formula  space group  case  experiment  theory  remark  result
magnesium zinc oxide (MgZn$_{7}$O$_{8}$)  P3m1, No. 156  neutral point defect $\mathrm{V_{O}}$, oxygen-rich environment  -  DFT-HSE06  -  E$_{f}$ 4.08 eV
lutetium vanadium sulfide (LuV$_{6}$S$_{8}$)  P$\bar{3}$m1, No. 164  -  -  DFT-HSE06  -  calculated band-gap energy 0.09 eV
NiGd$_{4}$Si$_{3}$O$_{13}$  P6$_{3}$, No. 173  -  -  DFT-HSE06  -  calculated band-gap energy 5.03 eV
Tl$_{2}$GeS$_{2}$  P$\bar{3}$m1, No. 164  -  -  vdW-DF3-opt2  -  magnetization M 0.00 μB per atom
NbTaTi$_{3}$C$_{4}$N  Cm, No. 8  -  -  DFT-r2SCAN  -  modulus of rigidity 211 GPa; tensile modulus 510 GPa
cesium thorium iridium germanide (CsThIr$_{4}$Ge$_{4}$)  P4mm, No. 99  -  -  DFT-r2SCAN  -  formation energy from the elements -0.49 eV atom⁻¹
Ta2MoSi6  C222  -  -  r2SCAN+rVV10  -  magnetization M 0.00 μB per atom
calcium lead selenide (Ca$_{3}$Pb$_{4}$Se$_{7}$)  R3, No. 146  -  -  r2SCAN+rVV10  -  minimum directional electron effective mass 0.34 mₑ; m*$_{e}$ along the heaviest axis 0.40 mₑ; interband spacing to the next-higher band at the electron band edge 0.81 eV; minimum CB to CB+1 separation ΔE$_{min}$ around the CBM 0.60 eV; splitting between the spin-up and spin-down conduction band minima 0.00 eV; hole effective mass in the lightest direction 0.48 mₑ
V$_{8}$Ti$_{7}$SiO$_{28}$  P1, No. 1  -  -  r2SCAN+U  the magnetic order is undecided  site magnetic moment (max.) 1.57 μ_B; J$_{s}$ 0.00 T; min(E$_{non}$-FM) − E$_{FM}$ -2 meV per magnetic atom
titanium tungsten carbide (TiW$_{4}$C$_{5}$)  P6$_{3}$/mmc, No. 194  -  -  DFT-r2SCAN  -  formation energy from the elements -0.35 eV atom⁻¹
Y5Rh4  Pnma  -  -  DFT-r2SCAN  -  average volume per atom 22.0 Å³/atom
La3Ni4O12  R-3c  neutral O vacancy, O-rich  -  DFT-r2SCAN  -  E$_{f}$ 0.10 eV
cesium magnesium telluride (Cs$_{2}$Mg$_{3}$Te$_{4}$)  Ibam, No. 72  -  -  DFT-HSE06  -  calculated band-gap energy 3.40 eV
potassium cobalt antimonide (KCo$_{2}$Sb$_{2}$)  I4/mmm, No. 139  -  -  r2SCAN+rVV10  -  magnetization M 0.00 μB per atom
cesium tungsten oxide (Cs$_{2}$W$_{2}$O$_{7}$)  P$\bar{1}$, No. 2  (010) facet  -  r2SCAN+U+rVV10  -  γ$_{surf}$ 0.27 J m-2
Ta$_{12}$N$_{12}$H  P$\bar{6}$m2, No. 187  treated as non-magnetic  -  DFT-r2SCAN  -  formation energy from the elements -1.24 eV atom⁻¹
Ho-Ni-Pb compound Ho$_{2}$Ni$_{2}$Pb  Cmmm, No. 65  (111) facet, treated as non-magnetic  -  DFT-r2SCAN  -  γ$_{surf}$ 1.16 J m-2
Tl2GeO3  C2/c  -  -  DFT-HSE06  -  magnetization M 0.00 μB per atom
RuLa$_{3}$SbSiO$_{2}$Cl  P4/nmm, No. 129  -  -  r2SCAN+rVV10  -  mean surface energy of the equilibrium morphology 0.81 J m-2; Wulff area fraction of the main facet family 53 %; flatness of the Wulff construction 2.73; Wulff shape elongation 1; particle sphericity from the Wulff construction 0.79; formation energy E$_{f}$ of 5 nm NPs -2.281 eV atom⁻¹
ScTe2  C2/m  -  -  rev-vdW-DF2  -  calculated band-gap energy 0.00 eV
magnesium titanium molybdenum oxide (Mg$_{8}$TiMo$_{15}$O$_{32}$)  C2/m, No. 12  -  -  r2SCAN+U  -  site magnetic moment (max.) 1.75 μ_B; J$_{s}$ 0.03 T
indium aluminum arsenide (In$_{7}$AlAs$_{8}$)  C2, No. 5  -  -  r2SCAN+rVV10  -  calculated band-gap energy 0.40 eV
AlSbO3  R-3  -  -  r2SCAN+rVV10  -  bulk modulus B 49 GPa
RuSnIn$_{14}$La$_{16}$O$_{48}$  P$\bar{1}$, No. 2  -  -  HSEsol  -  average volume per atom 13.5 Å³/atom
Ra9Hg2Se9  Cmcm  -  -  r2SCAN+rVV10  -  bulk modulus B 36 GPa
Fe3Co2Al3  R3m  (11-20) surface  -  DFT-r2SCAN  on (11−20), O next to Fe, H to Co and Fe  activation barrier E$_{a}$ for H$_{2}$O(ads) dissociation calculated with the r2SCAN functional 0.59 eV; kinetic barrier to dissociative adsorption of H$_{2}$O gas with the r2SCAN meta-GGA 0.04 eV; transition-state energy E$_{TS}$ for dissociative adsorption of H$_{2}$O (r²SCAN) 0.04 eV
copper aluminum oxide (CuAl$_{3}$O$_{6}$)  Pna2$_{1}$, No. 33  -  -  DFT-HSE06  -  calculated minimum vertical gap between the valence and conduction bands 2.35 eV
fergusonite TaYO$_{4}$  C2/c, No. 15  -  band gap 5.0 eV (transmittance)  DFT-HSE06  -  calculated minimum vertical gap between the valence and conduction bands 5.87 eV
nickel chromium oxide (NiCr$_{2}$O$_{7}$)  P2$_{1}$, No. 4  (100) facet, on: cation  -  r2SCAN+U  -  H$_{2}$O adsorption energy at a metal or metalloid cation site -1.02 eV; H$_{2}$O adsorption energy minus NH$_{3}$ adsorption energy on a metal/metalloid cation 0.41 eV
NaLi5Ga8Sb2Te12  P1  -  -  DFT-r2SCAN  -  bulk modulus B 33 GPa
SmMgCu  P-62m  (10-10) surface  -  DFT-r2SCAN  -  γ$_{surf}$ 1.21 J m-2
Sr4Sm4Ga3AlO16  P-1  (001) surface, against: CdTe  -  r2SCAN+rVV10  4f levels left out  semilocal ionization energy 4.66 eV; electron affinity (semilocal DFT) 0.17 eV